First-principles data

| Compound | Symmetry | System | Theory | Remark | Result | measured |
|---|---|---|---|---|---|---|
| Ca6HfSe6S2 | I4/mmm | - | HSE06 hybrid DFT | - | harmonic average of the effective mass of holes over crystal directions 0.535 m_e; mixing enthalpy with respect to Fm-3m Ca6HfS8 and Fm-3m Ca6HfSe8 8.192 meV per atom | - |
| MoCu | P4/mmm | (110) surface, 9.1 Å film | DFT-LDA | - | electron work function 4.77 eV | - |
| (101) tetragonal Ag2 Au1 S2 surface | I4/mmm | d_slab = 10.8 Å | HSE06 hybrid DFT | doubtful | electron work function 5.77 eV | - |
| BiTaO4 | P-1 | Lu substituting for Ta (site 1 of 2), 1 in 4 | r²SCAN+D3(BJ) | - | calculated maximum bandgap in the neighbourhood of the Fermi energy 2.215 eV; calculated E_LUMO − E_HOMO 1.180 eV | undoped BiTaO4 (P-1): band gap 3.06 eV (powder, UV-vis diffuse reflectance) |
| (010) orthorhombic Al2 Ga1 La1 Pd1 surface | Imm2 | d_slab = 8.7 Å | BEEF-vdW | - | DOS within ~0.2 eV of EF 0.686 states/eV per atom | - |
| TiMo2TaSi4 | Pmm2 | neutral Si vacancy (next to 2 Mo, 6 Si, 2 Ta and 2 Ti), 32-atom cell | r2SCAN meta-GGA | - | mean radial displacement of the defect's first coordination shell (positive outward) -0.113 angstrom; largest displacement of a host atom 0.610 angstrom | - |
| hexagonal La2 P2 Pd1 Pt1 | P-6m2 | neutral vacant phosphorus site (Va_P) (next to 3 Pt), simulation box of 24 atoms | r²SCAN+SOC | - | DOS within ~0.4 eV of EF 0.371 states/eV per atom | - |
| tetragonal C1 Mg1 Ru1 Sc2 | P4/mmm | neutral interstitial magnesium (Mg_i), simulation box of 30 atoms | r2SCAN meta-GGA | - | DOS within ~0.4 eV of EF 0.422 states/eV per atom | - |
| (110) tetragonal ordered Ba0.5Ca0.5 surface | P4/nmm | d_slab = 9.9 Å | r2SCAN meta-GGA | - | electron work function 2.46 eV | - |
| (10-10) hexagonal Hf6 Pt1 Se2 surface | P-62m | d_slab = 12.8 Å | DFT (PBEsol) | - | DOS within ~0.2 eV of EF 0.803 states/eV per atom | - |
| hexagonal Ga1 Ni1 V1 | P6_3/mmc | neutral vanadium antisite on the gallium site, simulation box of 36 atoms | r²SCAN+rVV10 | doubtful | DOS within ~0.4 eV of EF 0.714 states/eV per atom; spin polarization around the Fermi energy 9.39 %; M_tot per cell 0.432 μ_B; highest spin moment of any atom 1.621 μ_B | - |
| Sc4Ir3Ag | R-3m | (11-20) surface, 9.1 Å film | r2SCAN meta-GGA | - | electron work function 3.91 eV | - |